Calculated properties

B1 Ga4 P5 in R3m by r²SCAN+D3(BJ) => conduction-band effective mass 0.24 m0
Np1 P1 Se1 in P4/nmm by DFT (PBEsol) => enthalpy of formation -0.86 eV/atom
beta-cristobalite silica in I4̄2d by DFT (PBEsol) => Hill shear modulus 28.37 GPa, Hill-averaged Young's modulus 59.23 GPa, second-order elastic constant C11 81.98 GPa, second-order elastic constant C12 -41.78 GPa, second-order elastic constant C13 13.00 GPa; vs measured: SiO2 (amorphous, fused silica): Young's modulus 72 GPa (fibre); SiO2 (amorphous, glass): shear modulus 31 GPa
Cu2 In1 Sn1 in P6̄m2 by DFT (r2SCAN) => volumetric mass density 8.112 g cm⁻³, mean distance to the closest neighbouring atom 2.599 angstrom
Ba1 Cu2 Ni1 in R3̄m by v2-sregTM => mean density of states in a window of roughly ±0.2 eV centred on EF 0.575 states/eV per atom, ⟨vF⟩ 4.450 10⁵ m/s
Cd5 Hg1 S3 Se2 Te1 in Cm, -1.6% biaxial strain in the (001) plane by GW (G₀W₀@r²SCAN) => calculated VBM–CBM gap 1.07 eV
Ge1 S4 Sc6 Sn1 in C2/m by DFT (r2SCAN) => mean density of states in a window of roughly ±0.4 eV centred on EF 0.504 states/eV per atom
Ti3Si in Fm-3m by DFT (LDA) => mean density of states in a window of roughly ±0.2 eV centred on EF 1.456 states/eV per atom, ⟨vF⟩ 1.908 10⁵ m/s, electron spin polarization in an energy window around EF -12.16 %, maximum local spin moment 0.425 μ_B
As2 Hf3 Sb2 Zr1 in P6̄m2 by PET-MAD-S 1.6 (machine-learned potential) => V/N 21.8 Å3/atom
Cd1 Cl6 Sn1 in R3̄ by DD-r²SCANH => calculated VBM–CBM gap 4.32 eV
I1 Li1 O2 in P4₂/ncm by rev-vdW-DF2 => volumetric mass density 4.921 g cm⁻³, mean distance to the closest neighbouring atom 1.980 angstrom, a 5.043 angstrom, c lattice constant 8.801 angstrom, I-site bond length averaged over the 2 nearest neighbours 1.967 angstrom
palladium diselenide in Pa3̄ by PBEsol+DMFT => largest paramagnetic-state d-shell local moment at long times 0.074 μ_B, largest instantaneous d-shell moment m_inst 0.895 μ_B, quasiparticle mass enhancement 1/Z 1.086
Co1 Ru4 Ti2 W1 in C2/m by DFT (PBEsol) => calculated VBM–CBM gap 0.00 eV
Au1 H3 K4 in Fmmm by DFT (PBEsol) => enthalpy of formation -0.14 eV/atom
HfTe in I41md by revTPSS => calculated VBM–CBM gap 0.00 eV
L12 PtCu₃, -3% uniaxial strain along [110] by rVV10 => V/N 13.1 Å3/atom
Mg1 Se4 Zn3 in P4̄m2 by SCAN+rVV10 => enthalpy of formation -0.92 eV/atom
Cs4 Cu1 K1 O2 Te1 in P4/mmm, on the lattice of Cs4KCuO2Se by DFT (r2SCAN) => Hill shear modulus 7.75 GPa, Hill-averaged Young's modulus 21.04 GPa, second-order elastic constant C11 42.91 GPa, second-order elastic constant C12 10.62 GPa, second-order elastic constant C13 16.09 GPa
Cu3TaS3Te in R3m by M08-HX => calculated VBM–CBM gap 4.65 eV
C₄H₄N₈ in P2₁/c by HSE06+D3(BJ) => calculated VBM–CBM gap 3.45 eV
TiZr2S5Se in Cm, -2.25% biaxial strain in the (001) plane, other dimensions held by r²SCAN+D3(BJ) => 50th-percentile optical transition energy 3.027 eV, strain-induced change in total energy 8.289 meV/atom, mean in-plane stress σ∥ (positive = tensile) -2.668 GPa
Ba1 Mn3 O4 in Cmmm, on the lattice of BaCu3O4 by DFT (r2SCAN) (remark: doubtful) => net magnetization 1.38 Bohr magnetons per atom
Ge3 Mg4 Se5 Te2 in R3m by DFT (r2SCAN) => conduction-band effective mass 0.26 m0
CdTl4P4Se in R3m, +3.6% uniaxial strain along [1-100] by DFT (r2SCAN) => a 4.385 angstrom, c lattice constant 52.33 angstrom, volumetric mass density 6.639 g cm⁻³, mean distance to the closest neighbouring atom 2.612 angstrom, minimum first-shell coordination distance d_min of Cd 2.534 angstrom, largest Cd–ligand distance in the first coordination shell 2.703 angstrom
Ga7 Ti1 in Fm3̄m by DFT (PBEsol) => V/N 16.6 Å3/atom
Mg4 Se1 Te4 Zn1 in Cm by hybrid DFT (HSE06) => minimum first-shell coordination distance d_min of Zn 2.498 angstrom, largest Zn–ligand distance in the first coordination shell 2.686 angstrom
La2 Nb1 O8 Ta1 in C2 by hybrid DFT (HSE06) => calculated minimum direct band gap 5.502 eV
CsCr5Se8 in C2/m, at 2 GPa by DFT (r2SCAN) => net magnetization 1.07 Bohr magnetons per atom
BC8 silicon by DFT (r2SCAN) (remark: without LO-TO splitting) => ω_max(Γ) 454 cm^-1; vs measured: Si (diamond cubic, Fd-3m): highest zone-centre phonon 520 cm⁻¹ (single crystal, micro-Raman)
Mg5 Ni1 Pd4 in P4/mmm by hybrid DFT (HSE06) (remark: doubtful) => mean density of states in a window of roughly ±0.2 eV centred on EF 0.250 states/eV per atom
Ru1 Si1 Zr1 in Pnma by DFT (PBEsol) => mean density of states in a window of roughly ±0.4 eV centred on EF 0.549 states/eV per atom
N1 O2 Ti1 Y1 in I2₁2₁2₁ by DFT (r2SCAN) => harmonic mean of the directional hole effective masses 0.910 m0